Calculated properties

Within GGA-PBEsol, MnCrP2 [P-6m2, no. 187] (3 GPa) is found to have a cell volume per atom of 11.7 Å3/atom.
Within PET-OMat-S (machine-learned potential), akimotoite (magnesium metasilicate) [R-3, no. 148] (+2% [0001] uniaxial strain) is found to have a cell volume per atom of 9.2 Å3/atom. When unstrained MgSiO3 (R-3) is measured, the volume is 8.75 Å³/atom (diffraction).
Sr2ZrSnO6 [I4/m, no. 87] was studied in LDA+U, where its cell volume per atom equals 13.2 Å3/atom.
YBiAl2O6 [R32] was studied in MACE-MPA-0 (machine-learned potential), where its cell volume per atom equals 10.8 Å3/atom.
Within GFN1-xTB (tight binding), ordered Zr0.25Ti0.75O2 [P2/m, no. 10] ((010) in-plane biaxial strain of -2%) is found to have a cell volume per atom of 9.6 Å3/atom.
WNbMo2 [Fm-3m, no. 225] was studied in GGA-PBE, where its cell volume per atom equals 16.3 Å3/atom.
Within r²SCAN, rock-salt GaN [Fm-3m] is found to have a cell volume per atom of 9.4 Å3/atom. When GaN (P63mc) is measured, the volume is 11.52 Å³/atom (diffraction).
Within GGA-PBE, Cs2AgSbI6 [P4/mmm] (at 6 GPa) is found to have a cell volume per atom of 36.7 Å3/atom.